Calculations on Au2CoCuSn4 (P2/m) (ε_[001] = +1.5%, uniaxial) with DFT-PBEsol yield a volume of 19.6 Å³ per atom. Calculations on Hf3Nb2O10 (I4/mmm) (+2.4% equibiaxial strain in (001)) with PET-MAD-S 1.6 (machine-learned potential) yield a volume of 11.0 Å³ per atom. With PET-OMAD-S (machine-learned potential), we obtain for NbW3 (P2/m) a volume of 16.1 Å³ per atom. Calculations on Al2O6ScY (R3) with DFT-PBEsol yield a volume of 10.6 Å³ per atom. With DFT-PBE, we obtain for B5Co2Ir9Zn6 (Pmm2) a volume of 12.4 Å³ per atom. With DFT-PBEsol, we obtain for BGe2Ta (R3m) a volume of 15.0 Å³ per atom. Calculations on Sb3Th5 (P6_3/mcm) (at 8 GPa) with DFT-PBEsol yield a volume of 27.2 Å³ per atom. With DFT-PBE, we obtain for Ga2BAs3 (P3m1) (-1% biaxial strain in the (0001) plane) a volume of 20.3 Å³ per atom. Calculations on Al4Ni3Pt (Pm) (ε_[010] = +3%, uniaxial) with SevenNet-0 (machine-learned potential) yield a volume of 13.0 Å³ per atom. Calculations on ordered Ge0.875Sn0.125 (Cm) with DFT-PBEsol yield a volume of 24.2 Å³ per atom. With DFT-PBE, we obtain for hexagonal La2O3 (P-3m1) (+1% equibiaxial strain in (0001)) a volume of 16.7 Å³ per atom. As measured, unstrained La2O3 (Ia-3) has a volume of 18.62 Å³/atom (diffraction). With PET-MAD-S 1.6 (machine-learned potential), we obtain for RhSn (P2_13) (ε_[110] = -1%, uniaxial) a volume of 17.0 Å³ per atom. In experiments on unstrained RhSn (P213), the volume is 16.90 Å³/atom (diffraction). With DFT-PBEsol, we obtain for γ-Ge3N4 (+0.75% equibiaxial strain in (001)) a volume of 10.0 Å³ per atom. With GFN1-xTB (tight binding), we obtain for ordered Sn0.25Ge0.5Si0.25 (Cm) (ordered Cm structure with 62% unlike-atom pairs) a volume of 25.5 Å³ per atom. With PET-OMAD-S (machine-learned potential), we obtain for AgLiNb2O6 (R3) a volume of 12.1 Å³ per atom. With PET-OMAD-S (machine-learned potential), we obtain for WGeO4 (Pnna) (+1% biaxial strain in the (010) plane) a volume of 13.2 Å³ per atom. Calculations on ordered Sn0.5Ge0.5O2 (R-3m) with DFT-PBEsol yield a volume of 24.6 Å³ per atom. With PET-OMat-S+D3(BJ) (machine-learned potential), we obtain for 15R-SZn (R3m) (at 3 GPa) a volume of 18.8 Å³ per atom. Experiment gives SZn (15-layer polytype, R3m) at ambient pressure a volume of 19.85 Å³/atom (diffraction). With PBE+U, we obtain for Cu2LuY (Fm-3m) a volume of 20.4 Å³ per atom. With rigid-ion Morse (force field), we obtain for MnZnO2 (Pmc21) (-1% biaxial strain in the (001) plane) a volume of 12.6 Å³ per atom. With MACE-MPA-0 (machine-learned potential), we obtain for ordered Cd0.5Zn0.5Al2O4 (F-43m) (ε_[110] = +1.5%, uniaxial) a volume of 10.3 Å³ per atom. With MACE-MPA-0 (machine-learned potential), we obtain for ordered Sn0.5Si0.5O2 (P2_1) a volume of 17.9 Å³ per atom. With DFT-PBEsol, we obtain for SrNb2C2 (P2/m) (-1% biaxial strain in the (010) plane) a volume of 16.8 Å³ per atom. Calculations on Ba2O9SrTi3 (Pm) (+2.4% equibiaxial strain in (001)) with DFT-PBEsol yield a volume of 12.8 Å³ per atom.